First-principles data

## tetragonal Ba₂O₆ScTa (P4/mmm, #123)
SevenNet-0 (machine-learned potential) results
remark: without LO-TO splitting
highest zone-center phonon frequency: 742 cm-1

## δ-WN (P-6m2)
PET-OMAD-S (machine-learned potential) results
remark: without LO-TO splitting
highest zone-center phonon frequency: 470 cm-1

## MgHgZn2O4 (P3m1), +6.75% shear strain between [0001] and [1-100]
PET-OMAD-S (machine-learned potential) results
remark: without LO-TO splitting
highest zone-center phonon frequency: 587 cm-1

## hexagonal I₂NPbY (P6̄m2, #187)
rVV10 results
remark: without LO-TO splitting
highest zone-center phonon frequency: 435 cm-1

## tetragonal SrC2 (I4/mmm)
DFT-PBE results
remark: without LO-TO splitting
highest zone-center phonon frequency: 1857 cm-1
observed: highest zone-centre phonon = 1847 cm⁻¹ (powder, Raman)

## cubic MgTa (Pm3̄m, #221)
DFT-PBE results
remark: doubtful; without LO-TO splitting
highest zone-center phonon frequency: 273 cm-1

## LaLi2In (Fm-3m), at 0.5 GPa
PET-OMat-S (machine-learned potential) results
remark: without LO-TO splitting
highest zone-center phonon frequency: 314 cm-1

## LiBaF3 (Pm-3m), +3% shear strain between [110] and [001]
DFT-PBEsol results
remark: without LO-TO splitting
highest zone-center phonon frequency: 401 cm-1